crystal; symmetry; case; method; V/N [Å³ per atom]; measured
Sc6Ga2O; Fm-3m; -; r2SCAN meta-GGA; 18.5; -
rhombohedral InAl4N2P3; R3m; -; r2SCAN meta-GGA; 17.3; -
AgCu3; Pmmm; -; PET-OMAD-S (machine-learned potential); 12.7; -
trigonal ZnCd2Se3; P3m1; -1% axial strain in the [0001] direction; Stillinger-Weber (force field); 25.7; -
monoclinic SrCaPtAg; C2; -; HSE06 hybrid DFT; 27.1; -
monoclinic AuSn2; C2/c; -; HSE06 hybrid DFT; 23.7; AuSn2 (Pbca): volume 23.72 Å³/atom (diffraction)
orthorhombic TiGeO4; Cmmm; -; rigid-ion Morse (force field); 9.9; -
rhombohedral K5H4F; R-3m; -; r2SCAN meta-GGA; 21.6; -
orthorhombic Ca2Al2S5; Ima2; -; r2SCAN meta-GGA; 21.1; -
Mg3V2O8; Cmce; +0.5% biaxial strain in the (001) plane; GAM; 11.5; -
Mn2VAl3; P4/mmm; -; r2SCAN meta-GGA; 13.7; -
A15 Mo3Ir; -; -2% axial strain in the [111] direction; DFT (PBEsol); 15.0; -
orthorhombic Nb3Ru2Mo; Amm2; -; HSE06 hybrid DFT; 15.9; -
hexagonal La2O3; P-3m1; -1.5% uniaxial strain along [1-100]; r2SCAN meta-GGA; 16.4; unstrained La2O3 (Ia-3): volume 18.62 Å³/atom (diffraction)
monoclinic BaLiBSe3; C2/m; P = 6 GPa; SG4; 20.7; -
orthorhombic Ti6Nb2VZn3; Cmmm; -2.4% (001) biaxial strain; DFT (PBEsol); 15.3; -
rhombohedral Si5C2Ge3; R3m; P = 2 GPa; MACE-MPA-0 (machine-learned potential); 16.2; -
hexagonal MoIr3; P6_3/mmc; -; r2SCAN+SOC; 14.4; volume 14.29 Å³/atom (diffraction)
triclinic In2GaAlSb3As; P1; -1% (001) biaxial strain; PET-MAD-S 1.6 (machine-learned potential); 29.9; -
wolframite-type gallium niobate; -; -; DFT (PBEsol); 10.6; GaNbO4 (C2): volume 12.59 Å³/atom (diffraction)
tetragonal FeRh4Ge3; P4/mmm; -; DFT (PBEsol); 13.7; -
monoclinic Zr2P2O; C2/m; -; AM05; 18.1; -
monoclinic BiSbSe2Te; P2_1/m; -; r2SCAN+D3(BJ); 30.1; -
ZrRu2Sn; Fm-3m; -1% biaxial strain in the (001) plane; HSE06 hybrid DFT; 16.2; -